Tl3AsSe3 in R3m by HSE06+D3 → C33 40.0 GPa, C44 10.1 GPa, C66 11.8 GPa; vs lab value: C33 37.2 GPa (acoustic velocity), C44 8.15 GPa (acoustic velocity)
Y-123 (yttrium barium copper oxide) by r²SCAN+D4 → C33 171 GPa, C44 59.3 GPa, C66 98.9 GPa
fluorite CdF2 in Fm-3m by GGA-PBE → C33 164 GPa, C44 16.0 GPa, C66 16.0 GPa; vs lab value: C44 22 GPa (fluorite, single crystal, 295 K)
karrooite (MgTi2O5) in Cmcm by MS2 → C33 268 GPa, C44 81.0 GPa, C66 54.0 GPa
Al (aluminum) in Fm-3m by revPBE+D3 → C33 146 GPa, C44 50.3 GPa, C66 50.3 GPa; vs lab value: C44 28 GPa (fcc, single crystal, 300 K, literature measurements)
tetragonal tungsten monoboride by LDA → C33 631 GPa, C44 246 GPa, C66 276 GPa
ceria (cerium dioxide) in Fm-3m by LAK → C33 347 GPa, C44 43.9 GPa, C66 43.9 GPa; vs lab value: C44 60 GPa (fluorite, single crystal, 298 K)
SrIn2As2 in P63/mmc by HSE → C33 93.8 GPa, C44 30.9 GPa, C66 34.7 GPa
perovskite KZnF3 in Pm-3m by rVV10 → C33 133 GPa, C44 31.9 GPa, C66 31.9 GPa; vs lab value: C44 38.1 GPa
β-palladium hydride by r²SCAN+D3 → C33 226 GPa, C44 67.7 GPa, C66 67.7 GPa
skutterudite LaRu4Sb12 by rev-vdW-DF2 → C33 196 GPa, C44 39.3 GPa, C66 39.3 GPa
rhombohedral bismuth in R-3m by r²SCAN → C33 25.3 GPa, C44 11.7 GPa, C66 24.1 GPa; vs lab value: C33 38.1 GPa (301 K), C44 10.84 GPa (single crystal, 298 K), C66 19.4 GPa (at 290 K, by ultrasonic pulse echo overlap, on a single crystal)
InVO4 (indium vanadate) in Cmcm by BLYP → C33 124 GPa, C44 42.0 GPa, C66 34.1 GPa
NaClO3 in P213 by LAK → C33 74.0 GPa, C44 15.3 GPa, C66 15.3 GPa; vs lab value: C44 12 GPa (single crystal, diffuse X-ray scattering)
brownmillerite dicalcium ferrite by rev-vdW-DF2 → C33 197 GPa, C44 59.8 GPa, C66 57.0 GPa
CaWO4 (calcium tungstate) in I41/a by BLYP → C33 107 GPa, C44 26.9 GPa, C66 32.4 GPa; vs lab value: C33 128 GPa (single crystal, 293 K), C44 34 GPa (single crystal, 293 K), C66 44.9 GPa (single crystal, 293 K)
fluorite-type AuIn2 by r²SCAN+rVV10 → C33 103 GPa, C44 26.2 GPa, C66 26.2 GPa
cubic niobium nitride by OFR2 → C33 708 GPa, C44 71.8 GPa, C66 71.8 GPa; vs lab value: C44 117 GPa (295 K, neutron scattering)
B1 lithium bromide by MS2 → C33 53.3 GPa, C44 22.3 GPa, C66 22.3 GPa; vs lab value: C44 19.1 GPa (single crystal, 298 K)
EuIrGe3 in I4mm by revPBE → C33 149 GPa, C44 35.6 GPa, C66 38.8 GPa
rock-salt barium selenide by r²SCAN0 → C33 90.3 GPa, C44 17.1 GPa, C66 17.1 GPa
Ca3Fe2Si3O12 in Ia-3d by vdW-DF-cx → C33 263 GPa, C44 75.6 GPa, C66 75.6 GPa; vs lab value: C44 85 GPa (andradite, garnet, single crystal, 298 K, 96 mol% andradite)
B2 nitinol in Pm-3m by optB88-vdW → C33 180 GPa, C44 43.5 GPa, C66 43.5 GPa; vs lab value: C44 40 GPa (B2)
CeAl2 (cerium dialuminide) in Fd-3m by RPBE → C33 144 GPa, C44 43.1 GPa, C66 43.1 GPa